First-principles data

| compound | symmetry | system | theory | result | lab value |
|---|---|---|---|---|---|
| Pt₂Ni₆GeSi₇ | Pm | -3% biaxial strain in (001), no Poisson relaxation | PBEsol | density of states within about 0.4 eV of the Fermi energy 0.303 states/eV per atom | - |
| VO₂ | Pmc2₁ | cell parameters taken from MnO₂ | revTPSS | density of states within about 0.4 eV of the Fermi energy 0.617 states/eV per atom; maximum spin magnetic moment on a single atom 0.759 μ_B | - |
| PdSe2 | Pa-3 | - | r²SCAN | density of states within about 0.4 eV of the Fermi energy 0.540 states/eV per atom; Voigt–Reuss–Hill shear modulus 15.32 GPa; Young's modulus E in the Hill approximation 43.54 GPa; second-order elastic constant C11 99.97 GPa; second-order elastic constant C12 87.60 GPa; second-order elastic constant C44 27.66 GPa | - |
| VCoNiSi₃ | R3m | - | LDA | density of states within about 0.4 eV of the Fermi energy 0.573 states/eV per atom | - |
| NbW₃S₈ | P6̄m2 | under uniaxial strain of +2% in the [0001] direction, other dimensions fixed | GFN1-xTB (tight binding) | density of states within about 0.4 eV of the Fermi energy 0.267 states/eV per atom; E_strain 1.600 meV atom⁻¹; uniaxial stress (tension positive) 1.421 GPa | - |
| La₃FeAl₂O₉ | P4/mmm | +2% uniaxial strain parallel to [001] | LDA | density of states within about 0.4 eV of the Fermi energy 0.181 states/eV per atom; spin polarization near the Fermi level -52.53 %; maximum spin magnetic moment on a single atom 2.191 μ_B | - |
| Ga5AlN5P | P3m1 | - | PBE | density of states within about 0.4 eV of the Fermi energy 0.054 states/eV per atom | - |
| L10 NiPt | P4/mmm | spins alternating (001) planes | r²SCAN | density of states within about 0.4 eV of the Fermi energy 1.207 states/eV per atom; maximum spin magnetic moment on a single atom 0.866 μ_B | Ni0.5Pt0.5 (alloy, Fm-3m): ordered moment = 0.28 μB (for Ni, magnetic diffuse neutron scattering) |
| ZnAl₂P₂I₂ | R3m | - | r²SCAN | density of states within about 0.4 eV of the Fermi energy 0.324 states/eV per atom | - |
| Ta₆NbC₇ | R3̄m | at 6 GPa | revTPSS | density of states within about 0.4 eV of the Fermi energy 0.309 states/eV per atom | - |
| Ru₅CuAl₆ | Cmmm | -3.6% uniaxial strain parallel to [001] | PBEsol | density of states within about 0.4 eV of the Fermi energy 0.496 states/eV per atom; E_strain 13.97 meV atom⁻¹; uniaxial stress (tension positive) -9.802 GPa | - |
| simple cubic Sn | - | - | PBE+SOC | density of states within about 0.4 eV of the Fermi energy 0.530 states/eV per atom | - |